DFT results

CoTeBr in P3m1, No. 156 by DFT (LDA) → calculated energy gap 0.36 eV
CuBi2F8 in C2/m by DFT-PBEsol → net spin moment 0.09 μ_B/atom
AlB2-type CrB2 in P6/mmm, No. 191, +3% biaxial strain in the (0001) plane, other dimensions held by DFT-PBEsol → DOS within ~0.2 eV of E_F 0.976 states/eV per atom, average Fermi velocity 2.387 10⁵ m/s, spin polarisation in the vicinity of the Fermi level 60.83 %, highest spin magnetic moment among all atomic sites 0.710 μ_B, magnetocrystalline anisotropy energy E_MCA (positive favors an easy axis) 0.031 meV/atom, E_MCA/V (easy axis positive) 0.625 MJ/m³ [expt.: CrB2 (P6/mmm): ordered moment 0.5 μB (for Cr, in a cycloidal order, by neutron scattering, on a very thin sample)]
stannite Cu2HgGeS4 in I-42m, +1% uniaxial strain along [100] by DFT-r2SCAN → cell volume per atom 19.9 Å³ per atom [expt.: unstrained Cu2HgGeS4 (I-42m): volume 19.84 Å³/atom (diffraction)]
C6H8N2O2S in P21/c, No. 14 by MVS → calculated smallest direct gap 3.568 eV
WN in P63mc, started as P63mc by MACE-MPA-0 (machine-learned potential) (remark: doubtful) → formation energy per atom -0.22 eV per atom [expt.: WN (δ, WC-type, P-6m2): formation enthalpy -24.5 kJ/mol (298 K)]
Cs2SrZn2S4 in C2/m, No. 12 by evGW@r²SCAN → calculated smallest direct gap 4.575 eV
Li2TiF6 in P42/mnm, No. 136 by DFT-HSE06 → calculated smallest direct gap 6.768 eV